Na9Sn4 (Cmcm): theory against experiment

Volume
- calculated, DFT-PBE: 28.77 Å³/atom
- calculated, r²SCAN+rVV10: 27.5 Å³/atom
- calculated, DFT (r2SCAN): 27.95 Å³/atom
- calculated, PET-OMat-S (machine-learned potential): 28.9 Å³/atom
- calculated, DFT-PBEsol: 27.77 Å³/atom
- calculated, PET-MAD-S 1.6 (machine-learned potential): 27.8 Å³/atom
- lab: 28.99 Å³/atom (diffraction)